DFT results

tetragonal copper zinc bromide Cu$_{2}$ZnBr$_{4}$ [P-42m], external pressure of 3 GPa; HISS; volume: 23.5 Å³ per atom
tetragonal Ta-Al compound Ta$_{2}$Al$_{3}$ [P4/m]; PBEsol; volume: 16.1 Å³ per atom
SrSbAs [Cmcm]; PBEsol; volume: 27.9 Å³ per atom
monoclinic hafnium tin oxide HfSnO$_{4}$ [P2$_{1}$/c]; PBEsol; volume: 12.3 Å³ per atom
In5P2Bi3 [I-4m2]; r2SCAN; volume: 32.9 Å³ per atom
rhombohedral lithium silver lead chloride LiAgPb$_{2}$Cl$_{6}$ [R3]; PBEsol; volume: 25.6 Å³ per atom
tetragonal Lu-Au-Li compound Lu$_{4}$Au$_{3}$Li [P4/mmm]; HSE12s; volume: 22.6 Å³ per atom
CdZn2STe2 [I-4m2]; Stillinger-Weber (force field); volume: 26.9 Å³ per atom
RbGeP [R3m]; r2SCAN; volume: 26.9 Å³ per atom
CaMgO2 [P4/nmm]; HSE06; volume: 12.7 Å³ per atom
ZrTe [P-6m2]; HISS; volume: 23.6 Å³ per atom; vs experiment: volume = 23.63 Å³/atom (diffraction)
ScIr3B2 [P6/mmm]; PET-OMat-S (machine-learned potential); volume: 13.1 Å³ per atom
Ca4AsBiO [I4mm]; AM05; volume: 24.5 Å³ per atom
Ba3CaTa2O9 [P-3m1]; r2SCAN+D3(BJ); volume: 14.6 Å³ per atom
tetragonal cobalt iridium nickel silicide Co$_{3}$Ir$_{3}$Ni$_{2}$Si$_{4}$ [I-42m]; HSEsol; volume: 12.7 Å³ per atom
brownmillerite Sr$_{2}$In$_{2}$O$_{5}$, under uniaxial strain of +1% in the [001] direction; PET-OMAD-S (machine-learned potential); volume: 15.5 Å³ per atom; vs experiment: unstrained Sr2In2O5 (Ima2): volume = 15.46 Å³/atom (diffraction)